First-principles data

r²SCAN run on monoclinic Ba6SSeTe4 (space group No. 12) finished: average volume per atom = 40.8 Å^3/atom
r²SCAN+D3(BJ) run on Janus SSeSn, +3% [11-20] uniaxial strain finished: average volume per atom = 24.9 Å^3/atom
BEEF-vdW run on MoW3O12 (space group P1) finished: average volume per atom = 14.1 Å^3/atom
GFN1-xTB (tight binding) run on 2H-WS2 (space group P63/mmc), +1% uniaxial strain along [11-20] (remark: doubtful: it relaxed to a cell whose proportions differ from the given one's by over 8%) finished: average volume per atom = 17.2 Å^3/atom; vs experiment: unstrained WS2 (P63/mmc): volume 17.68 Å³/atom (diffraction)
GGA-PBEsol run on monoclinic Mg3N6TiZr2 (space group No. 12) finished: average volume per atom = 10.8 Å^3/atom
SCAN+rVV10 run on hexagonal Ag5Sr (space group No. 191), -3% equibiaxial strain in (11-20) finished: average volume per atom = 20.6 Å^3/atom; vs experiment: unstrained Ag5Sr (P6/mmm): volume 21.47 Å³/atom (diffraction)
r²SCAN run on orthorhombic tin(IV) sulfide (space group No. 60) finished: average volume per atom = 22.5 Å^3/atom
r²SCAN run on CuAu-ordered Ga0.5Al0.5N, P = 6 GPa finished: average volume per atom = 10.6 Å^3/atom